DFT results

compound	space group	system	method	remark	result	expt.
AlGa₃As₄	#121	uniaxially strained by +3% along [100], zero transverse strain	GFN1-xTB (tight binding)	-	energy relative to the unstrained cell 5.166 meV/atom; uniaxial stress, positive in tension 2.367 GPa	-
NbWCN	#119	-	PET-OMat-S (machine-learned potential)	-	formation energy -0.2 eV/atom	-
Co₂LaBaO₆	#123	(001)-plane biaxial strain: -2%	PBEsol	-	lattice constant a 3.773 Å; lattice constant c 7.769 Å; density 7.358 g/cm³; mean distance to the nearest neighbour 2.052 Å; shortest distance from Ba to its first shell of neighbours 2.668 Å; longest distance from Ba to its first shell of neighbours 2.810 Å	unstrained Co2LaBaO6 (P4/mmm): a = 3.9, c = 7.716 Å (X-ray powder diffraction)
GeZrCSn	P3m1	-	PET-OMat-S (machine-learned potential)	-	lowest optical phonon at the zone centre (negative if imaginary) 47.86 cm⁻¹	-
A15 V3Ga	Pm-3n	spins ferromagnetic	PBE	-	lattice constant a 4.798 Å; density 6.691 g/cm³; mean distance to the nearest neighbour 2.470 Å	V3Ga (A15, Pm-3n): a = 4.816 Å; V3Ga (A15 (Cr3Si type), Pm-3n): density = 6.6 g/cm³
γ′-Co₃Ti	-	-	SevenNet-0 (machine-learned potential)	-	volume 12 Å³/atom	volume = 11.80 Å³/atom (diffraction)
CoMnO3	R-3	+3% uniaxial strain along [0001], other dimensions held	PET-OMat-S (machine-learned potential)	-	energy relative to the unstrained cell 6.707 meV/atom; uniaxial stress, positive in tension 7.021 GPa	-
wurtzite InAs	#186	(0001)-plane biaxial strain: +0.5%	r2SCAN	doubtful: the gap is so narrow that the bands may be crossed or inverted	calculated band gap 0.1 eV	InAs (wurtzite, P63mc): band gap = 0.44 eV (nanostructure, 300 K, polarized photocurrent spectroscopy)
RhO₂	-	2D sheet	PBEsol	-	lowest optical phonon at the zone centre (negative if imaginary) 461.1 cm⁻¹	-
TaNbTe4	-	sheet	PBEsol	-	work function 5.0 eV	-
Ga₂PSb	#115	-	LAK	doubtful: the result may have an error that comes from the set-up or the analysis; without LO-TO splitting	highest zone-center phonon frequency 340 cm-1	-
Li₂BaS₂	#164	-	PBE	-	calculated smallest direct gap 3.098 eV	-
SnTiPb₂O₆	#123	-	MACE-MPA-0 (machine-learned potential)	without LO-TO splitting	highest zone-center phonon frequency 704 cm-1	-
Ta₂Ni₂MgO₈	#15	-	r2SCAN	-	net magnetic moment 0.3 μB/atom	-
BiZn₂	#194	-	PET-OMAD-S (machine-learned potential)	-	elastic constant C11 -14.92 GPa; elastic constant C12 136.5 GPa; elastic constant C13 48.45 GPa; elastic constant C33 96.89 GPa; elastic constant C44 -18.45 GPa	-
Nb₂Ta₂TiN₅	#12	(001)-plane biaxial strain: -1%	PBE	-	density of states within about 0.2 eV of the Fermi level 0.361 states/eV per atom; energy relative to the unstrained cell 4.200 meV/atom; mean in-plane stress, positive in tension -6.092 GPa	-
B2NSb	Cm	-	PBE	-	mean distance from the Sb site to its 4 nearest neighbours 2.383 Å	-
HfZnMgSiO₆	#146	-	PBE0@PBE	-	calculated band gap 6.5 eV	-
SnPtS2Te2	Cm	-	PBE	-	volume 28 Å³/atom	-
Al₂AgCo	#123	-	WC	without LO-TO splitting	highest zone-center phonon frequency 358 cm-1	-
TaTiSiGe	#47	uniaxial [100] strain of +2%	AM05	-	calculated band gap 0.0 eV	-
MoWS₄	-	2D sheet	LDA	-	ionization energy 6.0 eV	-
LaOBiS2	-	sheet, +3% biaxial strain in its plane	HSE06@PBE	-	ionization energy 5.8 eV	-
CsI	Fm-3m	-1.5% biaxial strain in the (001) plane	PBEsol	-	volume 54 Å³/atom	unstrained CsI (Pm-3m): volume = 47.62 Å³/atom (diffraction)
pyrite-type RuS2	Pa-3	-1.5% uniaxial strain along [111]	HSE06@PBE	-	calculated band gap 1.5 eV	unstrained RuS2 (Pa-3): band gap = 1.4 eV
WSiGe₂	#115	-	r2SCAN	-	volume 22 Å³/atom	-
Mg3Sn	Pm-3m	-	r2SCAN	-	density of states within about 0.2 eV of the Fermi level 0.372 states/eV per atom; mean Fermi velocity 9.827 10⁵ m/s	-
CrRh6B3	Cm	-	PBE	-	largest spin moment on one atom 2.030 μB	-
Ir₅La	#191	cell parameters taken from LaCu₅	r2SCAN	-	density of states within about 0.2 eV of the Fermi level 1.039 states/eV per atom	-
GaInP₂	#8	-	PBE+D3	-	hole mass (harmonic mean over directions) 0.165 m_e	-
CaRh2O4	Fd-3m	+4.5% uniaxial strain along [111]	SevenNet-l3i5 (machine-learned potential)	-	energy relative to the unstrained cell 9.948 meV/atom; uniaxial stress, positive in tension 5.610 GPa	-
luzonite-type InGa₃N₄	-	-	PBEsol	-	Poisson's ratio (Hill average) 0.282; Vickers hardness (empirical estimate) 13.21 GPa; longitudinal speed of sound in a polycrystal 6.708 km/s; transverse speed of sound in a polycrystal 3.697 km/s; elastic Debye temperature 531.1 K	-